Calculated properties

[DFT-LDA] trigonal Cd2SeTe(11-20) slab in No. 156, d_slab = 8.9 Å (remark: doubtful: it includes the strain energy of another functional's geometry): γ_surf = 0.3 J m-2
[PET-MAD-S 1.6 (machine-learned potential)] cubic MgIrAl2 intermetallic in No. 225, neutral Ir vacancy (V(Ir)), 32-atom supercell, elemental reference states: formation energy = 1.4 eV
[GFN1-xTB (tight binding)] trigonal Si2CGe in No. 156, B incorporated on the C sublattice (B(C)) (site 1 of 2), on 1 of 8 sublattice sites: DOS within ~0.4 eV of E_F = 0.094 states/eV per atom
[DFT (PBEsol)] rhombohedral Al2PAs(11-20) slab in No. 160, d_slab = 9.9 Å: electron affinity = 4.7 eV
[PBE+rVV10L] tetragonal magnesium manganese telluride MgMnTe2 in No. 115: highest spin moment of any atom = 4.134 μB
[PBE+rVV10L] orthorhombic zirconium titanium silicide ZrTiSi2(010) slab in No. 31, d_slab = 13.4 Å (remark: doubtful: it includes the strain energy of another functional's geometry): γ_surf = 2.7 J m-2
[DFT (PBE)] rhombohedral scandium aluminum indium oxide Sc2Al3In3O12 in No. 146 (remark: doubtful: it includes the strain energy of another functional's geometry): ΔE_mix vs. R3 ScIn3O6 and R3 ScAl3O6 = 45.39 meV per atom
[DFT (PBEsol)] HfZrSe4, neutral Zr-on-Hf antisite in a sheet, 36-atom cell: electron affinity = 5.2 eV
[DFT (PBE)] SrSi2 in P-3m1, (11-20) surface, 4.0 Å film (remark: doubtful): DOS within ~0.2 eV of E_F = 0.388 states/eV per atom
[DFT (PBE)] HfRe2S3Se3, sheet (remark: doubtful: the cell and its end members may not have kept one structure): mixing energy relative to isostructural HfSSe and ReSSe sheets = -228.5 meV per atom
[DFT (PBE)] Pt3PdSi4 in Pm, Co substituting for Pd, 1 in 4: a-axis length = 5.609 angstrom, lattice constant b = 3.574 angstrom, unit-cell edge length c = 6.018 angstrom, mean dopant–neighbour distance over the 10 closest atoms = 2.604 angstrom, volumetric strain based on volume per atom = -1.484 %
[DFT (PBE)] monoclinic yttrium scandium indium nitride YScIn2N4 in No. 12: lowest zone-center optical phonon frequency (negative if imaginary) = 110.6 cm⁻¹
[r2SCAN meta-GGA] HfMoCN in P3, W substituting for Mo (6-fold site), 1 in 9 (remark: doubtful: it includes the strain energy of another functional's geometry): substitution energy = 0.0 eV
[DFT-LDA] nickel monosilicide (NiSi), (001) film, roughly 11 angstroms thick: DOS within ~0.2 eV of E_F = 0.414 states/eV per atom
[HSE06@PBE] CuPt-ordered InAlP2 in R3m, (11-20) surface, 6.1 Å film: computed bandgap energy = 1.3 eV [observed: Al0.5In0.5P (alloy, F-43m): smallest direct gap = 2.69 eV (film, 5 K)]
[PBE+rVV10L] trigonal SnGeSe4 in No. 164, In incorporated on the Sn sublattice (In(Sn)), on 1 of 4 sublattice sites (remark: doubtful): DOS within ~0.4 eV of E_F = 0.372 states/eV per atom
[DFT (PBEsol)] hexagonal TaSiC2 in No. 186, neutral antisite Si on the Ta sublattice (Si(Ta)), 32-atom supercell, elemental reference states (remark: doubtful: it includes the strain energy of another functional's geometry): formation energy = 0.1 eV
[HSE06@PBE] trigonal cadmium magnesium telluride CdMgTe2(11-20) slab in No. 156, d_slab = 4.6 Å: ionization potential = 6.3 eV
[DFT-LDA] Li2PtF6 in P42/mnm, (001) surface, 18.3 Å film: γ_surf = 0.6 J m-2
[DFT (PBE)] B2 RuZr(110) slab in No. 221, d_slab = 13.7 Å: work function = 4.1 eV
[r2SCAN meta-GGA] In2AlPAs2 in Cm, neutral In vacancy, 30-atom cell: mean radial shift ⟨Δr⟩ of the defect's first neighbours (negative if inward) = -0.197 angstrom, max. displacement of host atoms = 0.378 angstrom
[optB88-vdW] epsilon-InSe in P-6m2, sheet, 2 layers: harmonic average of the effective mass of holes over crystal directions = 2.356 m_e
[DFT (PBEsol)] rhombohedral In2Si25C27 in No. 160, dopants far apart: d_min(In–In) = 5.400 angstrom
[PET-OMat-S+D3(BJ) (machine-learned potential)] monoclinic Bi2InSbSe6 in No. 8: volume = 27 Å3/atom
[r2SCAN meta-GGA] monoclinic Zn6S2Se3Te in No. 6, neutral Zn vacancy (V(Zn)) (site 1 of 6), 24-atom supercell, elemental reference states (remark: doubtful): formation energy = 3.0 eV
[SevenNet-0+D3(BJ) (machine-learned potential)] rhombohedral RbBe2BO3F2 in No. 155, neutral Be vacancy (V(Be)), 36-atom supercell, elemental reference states: formation energy = 9.2 eV
[AM05] tetragonal MoGeSi in No. 107, Ga incorporated on the Si sublattice (Ga(Si)), on 1 of 9 sublattice sites (remark: doubtful: it includes the strain energy of another functional's geometry): substitution energy = 0.6 eV
[DFT (PBEsol)] orthorhombic tin silicide SnSi3(010) slab in No. 42, 4.8 Å film with H-terminated surfaces: electron affinity = 3.9 eV
[DFT (PBEsol)] monoclinic ScNi6C2TeS in No. 6: enthalpy of formation = -0.2 eV per atom
[PET-OMAD-S (machine-learned potential)] HfWCN in P3m1: volume = 11 Å3/atom
[RPBE] titanium(IV) oxide (TiO2), (110) film, thickness ≈ 8 Å, S substituted for the outermost O: work function = 4.8 eV
[DFT (PBEsol)] W2MoReSeS7, sheet (remark: doubtful): work function = 3.9 eV